First-principles data

| crystal | symmetry | system | experiment | method | remark | result |
|---|---|---|---|---|---|---|
| Zn3Cr4O6F6 | I-43m | - | - | PBE+U | - | heat of formation -2.05 eV per atom |
| rutile HfO2 | P42/mnm | - | HfO2 (P21/c): volume 11.53 Å³/atom (diffraction) | r2SCAN+D3(BJ)-ATM | - | volume 12.5 A^3/atom |
| Sr2YInSe5 (strontium yttrium indium selenide) | Cmc21 | - | - | MACE-MPA-0 (machine-learned potential) | without LO-TO splitting | highest optical phonon frequency at Γ 251 cm-1 |
| Zn6SnPbO2 (zinc tin lead oxide) | Fm-3m | - | - | DFT-r2SCAN | doubtful: it includes the strain energy of another functional's geometry | heat of formation -0.11 eV per atom |
| ScAlN2 | R-3m | +1% biaxial strain in the (0001) plane | - | DFT-PBE | - | harmonic average of the effective mass of holes over crystal directions 0.454 m_e; E_strained − E_unstrained 3.296 meV per atom; average in-plane stress (σ_xx + σ_yy)/2 (tensile > 0) 5.157 GPa |
| PdNiSi4 (palladium nickel silicide) | R-3m | - | - | DFT-PBE | - | N(E) within ~0.2 eV of E_F 0.346 states/eV per atom |
| GaAlO3 (gallium aluminum oxide) | R32 | (11-20) plane strained biaxially by -1.2% | - | DFT-PBEsol | - | conduction-band effective mass 0.33 m_e |
| Mn4SeTe3 | P4mm | - | - | PBE+D3(BJ) | not the ground state | N(E) within ~0.2 eV of E_F 0.739 states/eV per atom; spin polarisation in the vicinity of the Fermi level 46.61 %; highest spin magnetic moment among all atomic sites 1.677 μ_B |